[r2SCAN] LiBeP (P6_3/mmc, #194): cell volume per atom = 12 Å³ per atom; vs expt.: LiBeP (P4/nmm): volume 13.15 Å³/atom (diffraction)
[PBEsol] ordered CdS0.75Te0.25 (Cm, #8), -1.5% uniaxial deformation along [100]: softest optical mode frequency at q = 0 (negative if unstable) = 28.76 cm⁻¹
[PBEsol] SrMgO4 (C2, #5) (remark: without LO-TO splitting): highest Γ-point phonon frequency = 866 cm⁻¹
[SCAN] IrNiCuAl (F-43m, #216), lattice parameters set to IrPtCuAl values: total magnetic moment per atom = 0.1 Bohr magnetons per atom